First-principles data

Within r²SCAN+rVV10, without spin-orbit coupling, over all directions, Tl3IrCl6 [P21/c, no. 14] is found to have a mean electron effective mass of 0.79 m_e.

Ti6Zn5In [P4/mmm, no. 123] was studied in r2SCAN meta-GGA, where its net magnetic moment equals 0.0 μB/atom.

PdIn2 [Fm-3m, no. 225] was studied in r2SCAN meta-GGA (remark: without scattering by electrons; metallic, and in good metals electrons carry most of the heat; the lattice part leaves out scattering by electrons, so may be too high), where its electronic thermal conductivity by Wiedemann Franz at 300 K equals 120.00 W/(m K), its lattice thermal conductivity along a at 300 K by the Boltzmann equation in r2SCAN equals 3.97 W/(m K), its lattice thermal conductivity along b at 300 K by the Boltzmann equation in r2SCAN equals 3.97 W/(m K), its lattice thermal conductivity along c at 300 K by the Boltzmann equation in r2SCAN equals 3.97 W/(m K), its mean lattice thermal conductivity with one isotope of each element at 300 K by the Boltzmann equation in r2SCAN equals 3.98 W/(m K) and its lattice thermal conductivity in its best direction at 300 K by the Boltzmann equation in r2SCAN equals 3.97 W/(m K).

Within r²SCAN+rVV10, the (11-20) face of CdAlAsSe [R3m, no. 160] is found to have an ionization energy of 5.8 eV.

Sc5S2 [C2/c, no. 15] was studied in r2SCAN meta-GGA, where its net magnetic moment equals 0.0 μB/atom.

ZnGeAsP [I212121, no. 24] (temperature: 600, bands: hse06, doping: 20) was studied in r²SCAN's bands fitted to HSE06's (with spin-orbit coupling), where its band gap of the bands used, in HSE06 with spin-orbit coupling, negative for an overlap equals 1.59 eV.

Within r²SCAN+U, vanadium monoxide (VO) [Pmmn, no. 59] is found to have a volume of 10 Å³/atom. When VO (Fm-3m) is measured, the volume is 8.57 Å³/atom (diffraction).

Within optB88-vdW, P2H [C2/m, no. 12] is found to have a net magnetic moment of 0.0 μB/atom.

Mg3IrO6 [R-3, no. 148] was studied in r2SCAN meta-GGA, where its net magnetic moment equals 0.0 μB/atom.

Within r2SCAN meta-GGA, the (101) face of CaNi5Si2 [I4/mmm, no. 139] (spin polarization neglected) is found to have a surface energy of 1.3 J/m2.

LaAuO3 [Pbcm] was studied in r2SCAN meta-GGA, where its net magnetic moment equals 0.0 μB/atom.

Sc4Te5Se [C2/m] was studied in r2SCAN meta-GGA, where its free path beyond which half of the heat is carried at 300 K by the Boltzmann equation in r2SCAN equals 25.0 nm and its share of the heat-carrying phonons' scattering that is by four-phonon collisions at 300 K by the Boltzmann equation in r2SCAN equals 7.0 %.

Within r2SCAN meta-GGA, Mg2CdZnS4 [Pmn21, no. 31] (temperature: 300) is found to have a lattice thermal conductivity along c at 300 K by the Boltzmann equation in r2SCAN of 8.19 W/(m K).

Within r2SCAN meta-GGA, the (21-32) surface of LiSrCd4 [P-6m2] is found to have a surface energy of 0.7 J/m2.

Within r2SCAN meta-GGA, BaSb3 [C2/m, no. 12] is found to have a bulk modulus of 29 GPa.

Within r2SCAN meta-GGA, the (210) surface of ZrTiCo [Pnma] (no spin) is found to have a surface energy of 2.1 J/m2.